DFT results

| formula | space group | functional | result | measured |
|---|---|---|---|---|
| Rb2Pb4O7 | P-1 | DFT (r2SCAN) | largest principal effective mass of holes 6.75 m_0; vertical energy spacing from the valence band edge to the next band below 0.37 eV; minimum energy separation to the next conduction band for states near the CBM 1.07 eV; closest approach in energy of the top valence band to the next lower band around the VBM 0.06 eV; energy separation between the CBM and the opposite-spin conduction band edge 0.00 eV; energy separation between the VBM and the opposite-spin valence band edge 0.00 eV | - |
| tetragonal Bi2WO6 | I-42m, tetragonal | r2SCAN+rVV10 | ΔHf -1.73 eV/atom | Bi2WO6 (Pca21): formation enthalpy -1441 kJ/mol (oxide-melt solution calorimetry) |
| tetragonal CaCu2Si2 | I4/mmm, tetragonal | DFT (r2SCAN) | net magnetic moment μ 0.00 Bohr magnetons per atom | - |
| monoclinic BiNbO4 | P21, monoclinic | r2SCAN+D3 | density 7.39 g cm⁻³; energy relative to competing phases 19 meV per atom | BiNbO4 (phase not stated): density 7.297 g/cm³ (from XRD lattice parameters) |
| KBaTeBr | R3m | hybrid DFT (HSE06) | theoretical band-gap energy 2.38 eV | - |
| orthorhombic TlPbTeI | Cmc21, orthorhombic | r2SCAN, of the electrons alone | refractive index anisotropy (Δn) 0.447; real part of the refractive index 3.406 | - |
| monoclinic BaLaON | Cc, monoclinic | r2SCAN+rVV10 | theoretical band-gap energy 1.41 eV | - |
| AsS | Ccc2 | r2SCAN+rVV10 | volume per atom 23.8 Å3/atom | AsS (P21/c): volume 24.96 Å³/atom (293 K, diffraction) |
| monoclinic Ca2CdWO6 | P21/c, monoclinic | DFT (r2SCAN) | average electron effective mass 1.17 m_0 | - |
| trigonal Rh3PtPbSb3 | P3m1, trigonal | DFT-PBEsol | ΔHf -0.38 eV/atom | - |
| Ta5Ge3 | I4/mcm | DFT (r2SCAN) | ΔHf -0.42 eV/atom | - |
| cubic MgRhBi | F-43m, cubic | DFT-PBEsol | logarithmic average phonon frequency ω_log 10.1 meV; clean-limit London penetration depth 40 nm; superconducting coherence length in the clean limit 714 nm; λep⟨(ħω)²⟩ 91 meV² | - |